{"compound": "C4H10N2O4", "space_group": "P212121", "experiment": "a = 5.593, b = 9.827, c = 11.808 Å (diffraction, on the paper's own axes)", "method": "r²SCAN+D3(BJ)", "unit-cell edge length a [Å]": 5.561, "unit-cell edge length b [Å]": 9.622, "c-axis length [Å]": 11.56, "crystal density [g/cm^3]": 1.612, "average nearest-neighbor distance ⟨d_NN⟩ [Å]": 1.092, "minimum first-shell coordination distance d_min of C [Å]": 1.092}
{"compound": "Ba3SiN3", "space_group": "R-3", "method": "GGA-PBEsol", "atomic volume [Å³/atom]": 21.7}